First-principles data

crystal	symmetry	functional	result	expt.
copper(I) chloride	Cmme	r2SCAN+rVV10	magnetic moment 0.0 μB per atom	-
Pt5B4 (platinum boride)	Cmcm	PBE	bulk modulus 188 GPa	-
LaTaOs4Ge3 (lanthanum tantalum osmium germanide)	I4mm	r²SCAN	bulk modulus 185 GPa	-
LuCuSb2 (lutetium copper antimonide)	P4/nmm	r²SCAN	magnetic moment 0.0 μB per atom	-
intermetallic LaPt2	Cmmm	PBE	magnetic moment 0.0 μB per atom	-
LiTiF4 (lithium titanium fluoride)	I4_1/a	HSE06	band gap by HSE06 3.62 eV	-
chlorine trifluoride	Imm2	diffusion Monte Carlo on cohesion (with LDA's fixed nodes)	cohesive energy by diffusion Monte Carlo 1.40 eV per atom	-
Ba3 H4 O9 Sn2	C2/m	r²SCAN	volume 12 Å³ per atom	-
PdB2S4	I4/m	HSE06	calculated band gap 2.6 eV	-
wurtz-kesterite Li2ZnSnSe4	-	HSEsol	volume 24 Å³ per atom	volume 24.45 Å³/atom (296 K, diffraction)
Ca5Fe3O8	F222	HSE06	band gap by HSE06 3.06 eV	-
CuFe3O6	R-3	HSE06	calculated least direct gap 1.89 eV	-
Na6Mg(SO4)4	P21/c	r2SCAN+rVV10	density 2.80 g/cm³; energy above competing phases -11 meV/atom; cohesive energy 4.52 eV/atom	density 2.69 g/cm³ (vanthoffite)
hexagonal lanthanum bromide	-	r2SCAN+rVV10	formation energy -2.3 eV per atom	formation enthalpy -907.09 kJ/mol (298 K)
KLiZnO2 (potassium lithium zinc oxide)	C2/m	the RPA on the volume (on PBEsol's orbitals)	volume by the RPA 12.86 Å³ per atom	-
AgH4BO4	C2	r2SCAN+rVV10	magnetic moment 0.0 μB per atom	-